Computed values

PET-MAD-S 1.6 (machine-learned potential) run on Ag2GeS3 (space group No. 36), -2.4% uniaxial strain along [010] finished: mean atomic volume = 22.3 Å3/atom; vs experiment: unstrained Ag2GeS3 (Cmc21): volume 22.06 Å³/atom (diffraction)
PET-OMat-S (machine-learned potential) run on NaLiNb2Te4 (space group No. 164) finished: mean atomic volume = 24.6 Å3/atom
PBEsol run on Zr5Cu3 (space group No. 123), +0.5% biaxial strain in the (001) plane finished: mean atomic volume = 18.3 Å3/atom
MACE-MPA-0 (machine-learned potential) run on Ca4PSe2Cl (space group I4/mmm) finished: mean atomic volume = 26.1 Å3/atom
PET-OMAD-S (machine-learned potential) run on Cs2InSb (space group No. 11), -1% uniaxial strain along [010] finished: mean atomic volume = 46.5 Å3/atom
r2SCAN run on V2MoSn (space group No. 40), +0.75% biaxial strain in the (010) plane finished: mean atomic volume = 15.6 Å3/atom
PET-OMat-S (machine-learned potential) run on Ni7Sn (space group Fm-3m) finished: mean atomic volume = 11.9 Å3/atom
CHGNet 0.3.0 (machine-learned potential) run on Li4CrFe3O8 (space group No. 10), -0.8% biaxial strain in the (001) plane finished: mean atomic volume = 9.3 Å3/atom
rev-vdW-DF2 run on SnSi4C3Ge2 (space group No. 44) finished: mean atomic volume = 16.2 Å3/atom
r2SCAN+D3(BJ) run on C7H9NO2S (space group P1) finished: mean atomic volume = 9.4 Å3/atom; vs experiment: volume 10.14 Å³/atom (295 K, diffraction)
r2SCAN run on AgCu2In5 (space group No. 8), -2.4% biaxial strain in the (001) plane finished: mean atomic volume = 20.5 Å3/atom
r2SCAN run on TaCoGe2 (space group No. 129) finished: mean atomic volume = 14.5 Å3/atom